Simulation summary

DFT (PBE) gives KScAlTaO₆ (P4mm) a crystallographic density D_x of 5.449 g cm⁻³, an average nearest-neighbor distance ⟨d_NN⟩ of 2.043 Å, a lattice constant a of 3.907 Å, a length of lattice vector c of 7.746 Å and a ⟨d⟩ from the Sc site to its 4 NNs of 2.232 Å.

r2SCAN meta-GGA predicts that LuScTa₂Se₈ (Cm) has a calculated band gap of 0.87 eV.

rev-vdW-DF2 predicts that SnGeSeTe (Pmn2₁) (-0.75% [100] uniaxial strain) (remark: doubtful: the gap is so narrow that the bands may be inverted) has a m_e* of 0.23 mₑ.

DFT-LDA gives SrAl₂SnO₆ (R32) a calculated smallest direct gap of 0.613 eV.

AM05 predicts that famatinite Cu₃SbS₄ (I4̄2m) has an average volume per atom of 19.1 Å³/atom. Measurements on Cu3SbS4 (I-42m) find a volume of 19.55 Å³/atom (diffraction).

DFT (PBE) predicts that SrZrO3 (P4mm) (at 5 GPa) has a calculated smallest direct gap of 3.704 eV.

DFT (PBEsol) gives cubic perovskite calcium titanium trioxide a lowest zone-centre optic mode frequency (negative when imaginary) of -136.6 cm⁻¹.

PET-MAD-S 1.6 (machine-learned potential) predicts that calcium boride (CaB₆) (Pm3̄m) has an average volume per atom of 10.1 Å³/atom. Experiment gives it a volume of 10.17 Å³/atom (diffraction).

DFT (PBE) predicts that Pb2HfTaO6 (P4/mmm) has a mean density of states in a window of roughly ±0.2 eV centred on E_F of 0.357 states/eV per atom.

r2SCAN meta-GGA predicts that a 2D form of PdTaNbS₆ (remark: doubtful: it includes the strain energy of another functional's geometry) has a heat of formation of -0.94 eV/atom.

DFT (PBEsol) gives hexagonal Mn₅Si₃ (P6₃/mcm) (remark: doubtful: it includes the strain energy of another functional's geometry) a heat of formation of -0.38 eV/atom. Experiment gives it a formation enthalpy of -230.1 kJ/mol.

DFT (PBEsol) gives antifluorite dilithium selenide an average volume per atom of 17.5 Å³/atom. Measurements on it find a volume of 18.05 Å³/atom (diffraction).

DFT (PBEsol) gives CuPt-ordered InAlP2 (R3m) an average volume per atom of 22.8 Å³/atom.

DFT (PBEsol) gives yttrium(III) oxide (Y₂O₃) (P6/mmm) an average volume per atom of 18.2 Å³/atom. Experimentally, Y2O3 (Ia-3) has a volume of 15.07 Å³/atom (298 K, diffraction).

DFT (PBEsol) predicts that Sn₂SSe (Pmm2) (-1.5% strain along [010], no Poisson relaxation) has a strain energy per atom of 2.746 meV per atom and an applied uniaxial stress (σ > 0 for tension) of -2.346 GPa.

r2SCAN+rVV10 predicts that MgTiSe₃ (Cm) (remark: doubtful: it includes the strain energy of another functional's geometry) has a heat of formation of -1.24 eV/atom.